Calculated properties

Co2B (space group I4/mcm), +1.2% biaxial strain in the (001) plane by HSE06 => net magnetic moment μ 1.03 μB/atom [experiment: unstrained Co2B (I4/mcm): saturation moment per atom = 0.507 μB (printed per 3d atom)]
CBr$_{4}$ phase II, at 2 GPa by PET-OMAD-S+D3(BJ) (machine-learned potential) (remark: without LO-TO splitting) => maximum zone-center phonon frequency (no LO-TO splitting) 654 cm⁻¹
CuCN (space group P6mm), +1.2% (11-20) biaxial strain by PBEsol (remark: doubtful) => electron effective mass 0.31 m0
C$_{2}$H$_{8}$MgN$_{2}$O$_{4}$S$_{2}$ (space group P2$_{1}$/c) by HSEsol => calculated E$_{g}$ (direct) 5.415 eV
Cr$_{2}$FePt$_{9}$ (space group P4/mmm) by r2SCAN+rVV10 => mean density of states in a window of roughly ±0.4 eV centred on E$_{F}$ 0.907 states/eV per atom, spin polarization near the Fermi level 37.62 %, maximum local spin moment 3.615 μB
C$_{26}$H$_{8}$F$_{4}$N$_{4}$S$_{2}$ (space group P2$_{1}$/c) by r2SCAN+D3(BJ) => hole effective mass (harmonic mean over directions) 3.061 m0
zinc blende HgTe by PET-OMat-S+D3(BJ) (machine-learned potential) => energy difference ΔE with respect to the P42/mnm phase -50.20 meV atom⁻¹
Mn3WO6 (space group R-3), -0.5% uniaxial strain along [11-20] by GW (G₀W₀@r2SCAN) (remark: not the ground state) => calculated bandgap 2.14 eV
C$_{18}$H$_{16}$S$_{2}$ (space group P2$_{1}$/c) by r2SCAN+D3(BJ) => V/N 9.8 Å³/atom [experiment: volume = 10.58 Å³/atom (300 K, diffraction)]
Ir$_{21}$B$_{6}$Sn$_{2}$ (space group Fm-3m), at 10 GPa by PBEsol => mean density of states in a window of roughly ±0.4 eV centred on E$_{F}$ 0.634 states/eV per atom
Pb3ZnSeTe3 (space group P3m1) by HSE06 => calculated bandgap 1.13 eV
Ti (space group Im-3m) by PET-OMat-S (machine-learned potential) => V/N 17.2 Å³/atom [experiment: volume = 17.68 Å³/atom (298 K, diffraction)]
Mn$_{3}$Fe$_{7}$Pt$_{2}$Pd$_{2}$ (space group P4mm) by SevenNet-l3i5 (machine-learned potential) (remark: not the ground state) => lowest optical phonon frequency at Γ (imaginary shown as negative) 31.37 cm⁻¹
RuCo$_{2}$CuAl$_{4}$ (space group R-3m) by MACE-MPA-0 (machine-learned potential) => lowest optical phonon frequency at Γ (imaginary shown as negative) 108.9 cm⁻¹
Ti$_{2}$VCr$_{2}$N$_{5}$ (space group R3m) by PBEsol => cell length a 2.954 Å, unit-cell parameter c 34.87 Å, calculated density 6.062 g/cc, mean nearest-neighbor separation 2.048 Å
MnFeZn$_{4}$ (space group Immm), [100]–[001] shear strain: +2.25% by r2SCAN => net magnetic moment μ 1.03 μB/atom
Ga$_{5}$Al$_{3}$AsSb$_{7}$ (space group Pmm2) by PET-OMAD-S (machine-learned potential) => lowest optical phonon frequency at Γ (imaginary shown as negative) 42.76 cm⁻¹
C$_{4}$H$_{9}$NO$_{4}$Se (space group Pc), at 3 GPa by HISS => calculated E$_{g}$ (direct) 5.692 eV, hole effective mass (harmonic mean over directions) 1.569 m0
TiCo$_{2}$Ge (space group P4$_{2}$/mmc) by SOGGA (remark: doubtful: it includes the strain energy of another functional's geometry) => energy per atom referenced to the Fm-3m atomic arrangement 189.1 meV atom⁻¹
TaRhNi$_{4}$ (space group F-43m), -1% (111) biaxial strain by PET-OMat-S (machine-learned potential) => V/N 12.1 Å³/atom
Ba$_{3}$Ga$_{4}$Sn$_{2}$ (space group C2/m) by SevenNet-l3i5 (machine-learned potential) (remark: without LO-TO splitting) => maximum zone-center phonon frequency (no LO-TO splitting) 172 cm⁻¹
C$_{26}$H$_{34}$N$_{4}$ (space group P-1), at 2 GPa by HSE06+D3 => calculated E$_{g}$ (direct) 2.245 eV, hole effective mass (harmonic mean over directions) 1.265 m0
Mn2NiSn3 (space group Cmmm) by PBEsol+SOC => calculated bandgap 0.00 eV
Pb$_{2}$HgSTe$_{2}$ (space group I4/mmm) by SevenNet-0 (machine-learned potential) => ΔE$_{f}$ -0.29 eV atom⁻¹